First-principles data

ZrTeS4 in C2/m
functional: rVV10
softest optical mode frequency at q = 0 (negative if unstable): 30.81 1/cm

Ga3NAsSb(100) surface in Imm2, 7.5 Å film
functional: SCAN+rVV10
work function φ: 4.59 eV

Ge3Si2(001) surface in I41/amd, 7.0 Å film, hydrogen-capped
functional: DFT-HSE06
ionization energy: 5.43 eV

LiZn3Sc8Ni4 in I4/mmm
functional: DFT-PBEsol
mean density of states in a window of roughly ±0.4 eV centred on EF: 0.741 states/eV per atom
mixing energy relative to LiSc2Ni and ZnSc2Ni in the P4/mmm structure: -6.749 meV/atom

In3PAs2 in P3m1, V_As⁰ (site 1 of 4), 48-atom cell
functional: DFT-r2SCAN
remark: doubtful: the moment doesn't fit the electron count, so bands are partly filled on this k-mesh
total magnetization of the cell: 0.556 μ_B
maximum local spin moment: 0.039 μ_B

MgSn7O8 in Amm2
functional: rev-vdW-DF2
average volume per atom: 17.8 A^3/atom

Ba2UMnS4O2 in I4/mmm
functional: PBEsol+SOC
calculated bandgap energy: 0.25 eV

MoRu7Co2 in Cm, V_Co⁰ (site 1 of 2), 30-atom cell
functional: HISS
mean density of states in a window of roughly ±0.4 eV centred on EF: 0.689 states/eV per atom

rhombohedral ScCuO2(11-20) surface, 8.0 Å film
functional: r²SCAN+D3(BJ)-ATM
ionization energy: 4.14 eV

manganese aluminum (MnAl) in Pm-3m, Be_Al, 1 in 16
functional: DFT-PBEsol
substitutional energy: 0.52 eV

MgHfAl2 in P4/mmm, neutral Al vacancy, 32-atom cell
functional: HSE03
mean density of states in a window of roughly ±0.4 eV centred on EF: 0.293 states/eV per atom

Co8Cu(001) surface in I4/mmm, 7.0 Å film
functional: BEEF-vdW
net magnetic moment μ: 1.53 μB/atom

Cs2CaMnF6 in Fm-3m, O_F, 1 in 18
functional: DFT-HSE06
unit-cell edge length a: 8.836 Å
average bond length at the dopant site (2 nearest neighbors): 2.036 Å
change in cell volume per atom: -1.806 %

plutonium dodecaboride (PuB12) in Fm-3m, (001) facet, 7.4 Å film
functional: PET-OMat-S (machine-learned potential)
surface energy: 3.36 J m⁻²

LaPtCu4 in F-43m, neutral Pt vacancy, 24-atom cell
functional: DFT-HSE06
mean density of states in a window of roughly ±0.4 eV centred on EF: 0.390 states/eV per atom

silicon monoselenide (SiSe) in Cmc21, 2D form, 2 layers
functional: HISS
electron affinity: 4.02 eV

Ti6Ga2N in P4/mmm, V_N⁰, 36-atom cell, from the pure elements
functional: r²SCAN+SOC
formation energy E_f: 4.05 eV

uranium diarsenide (UAs2) in P4/nmm
functional: DFT (LDA)
calculated bandgap energy: 0.00 eV
lab value: band gap 0 eV (a metal, no gap)

Mg4Pt2GaSi in P-6m2
functional: DFT-r2SCAN
average volume per atom: 17.3 A^3/atom

orthorhombic calcium titanate
functional: BEEF-vdW
calculated bandgap energy: 2.37 eV
lab value: band gap 3.62 eV (orthorhombic perovskite, powder, 300 K, UV-vis diffuse reflectance)

Rb2KOCl in Cmcm, (100) surface, 8.2 Å film
functional: r²SCAN+D4
surface energy: 0.37 J m⁻²

FeRhNi2(100) surface in I4/mmm, 3.6 Å film
functional: PBEsol+SOC
surface energy: 2.55 J m⁻²

silver gallium oxide (AgGaO2) in I-42d
functional: SevenNet-l3i5 (machine-learned potential)
E_f: -1.17 eV per atom

La2YScO6 in Pm
functional: DFT-PBEsol
calculated width of the largest electronic gap close to EF: 3.706 eV
calculated occupied-unoccupied gap: 3.706 eV

TiRhAl5 in P4/mmm, V_Rh⁰, 28-atom cell, from the pure elements
functional: DFT-r2SCAN
formation energy E_f: 3.35 eV

Sr2AlBiO6 in P21/c, V_O⁰ (site 3 of 3), 40-atom cell, from the pure elements
functional: DFT-PBEsol
formation energy E_f: 1.98 eV

Mo2SeTe3 in P2/m, 2D form, 1 layer
functional: WC
calculated bandgap energy: 1.16 eV

PtAu4Ag4 in I4/mmm
functional: EAM (force field)
average volume per atom: 16.5 A^3/atom

CdIn4Sn4 in Cm
functional: DFT-PBEsol
mass per unit volume: 7.593 g/cm3
nearest-neighbor distance averaged over all atoms: 3.220 Å
unit cell dimension b: 4.733 Å
lattice constant c: 9.765 Å
lattice parameter β (conventional cell): 133.5 deg
avg. distance from In to its 12 NNs: 3.305 Å

Ag6InSb in P-6m2, Cd substituting for Ag (site 1 of 2), 1 in 18
functional: DFT-PBEsol
mean density of states in a window of roughly ±0.4 eV centred on EF: 0.296 states/eV per atom

Nb2CN(110) surface in Cmc21, 12.4 Å film
functional: DFT-HSE06
work function φ: 2.84 eV

ScAuSn in P63mc, (10-10) surface, 11.8 Å film
functional: DFT-r2SCAN
nearest-neighbor distance averaged over all atoms: 2.773 Å
slab thickness d between the centres of the outermost atoms: 10.79 Å
minimum nearest-neighbour distance: 2.717 Å